At the PBEsol level, tetragonal NiW (P4/mmm) shows an enthalpy of formation of 0.05 eV per atom.
At the PBE level, tetragonal LiPSiZr (P4/nmm) shows a near-Fermi-level density of states (DOS, window half-width ≈ 0.2 eV) of 0.177 states/eV per atom.
At the PBEsol level, a (001)-cut slab of Pt₂V (ca. 13 Å thick) shows a work function Φ of 5.35 eV.
At the PBEsol level, a (11-20)-oriented surface of rhombohedral Co₂NiPd (R-3m) (3.8 Å slab) shows a surface energy of 2.40 J/m^2.
At the PBEsol level, Cl incorporated on the O sublattice (next to 2 Ti) in orthorhombic PZT 50/50 (Pb₂ZrTiO₆) (Pmm2) (substitution level 1/24) (remark: doubtful) shows a M_tot per cell of 0.111 Bohr magnetons and a largest local magnetic moment (spin contribution) of 0.028 Bohr magnetons.
According to LDA, rhombohedral MgS₅Zn₄ (R3m) has a calculated VBM–CBM gap of 2.20 eV.
According to LDA, the (11-20) surface of PbAl2HfO6 (P-3m1) (3.5 Å film) has a calculated VBM–CBM gap of 2.68 eV.
At the PBE level, a (10-10)-cut slab of AuCuSn₂ (about 7 Å thick, with gallium in place of the outermost tin) shows a calculated VBM–CBM gap of 0.00 eV.
According to r2SCAN, a (1 1 0)-oriented surface of MgAgAs-type AuPbY (11.9 Å slab) (remark: doubtful: it includes the strain energy of another functional's geometry) has a surface energy of 1.16 J/m^2.
According to SevenNet-0 (machine-learned potential), ilmenite cadmium titanium oxide has a cell volume per atom of 12.3 Å³/atom. In experiments on it, the volume is 11.85 Å³/atom (diffraction).
At the PET-OMat-S (machine-learned potential) level, a (1 0 0)-oriented surface of tetragonal Ge₃Si₂Sn (I-4m2) (slab thickness 4.1 Å, H-passivated) shows an excess energy per unit surface area vs. the bulk and free H₂ molecules of 0.186 J/m^2.
At the rev-vdW-DF2 level, the (11-20) surface of SnGeSeTe (R3m) (4.2 Å film) shows a VBM depth below vacuum of 4.84 eV.
According to r2SCAN, an isolated sheet of CdI2-type titanium ditelluride (3-layer stack) has a work function Φ of 4.97 eV. In the lab, TiTe2 (1T-CdI2 type, P-3m1) shows a work function of 5.5 eV ((001) face, very-low-energy electron diffraction).
At the HSE06@PBE level, an isolated sheet of monoclinic MoSTe (Cm) (thickness 1 layer) shows a calculated lowest direct band-gap energy E_dir of 1.751 eV.
According to rVV10, VSnS4 (C2/m) has an avg. interlayer spacing of 5.561 Å.
At the HSE06+D3(BJ) level, the (110) surface of rock-salt SrTe (Fm-3m) (11.9 Å film) shows a VBM depth below vacuum of 4.54 eV.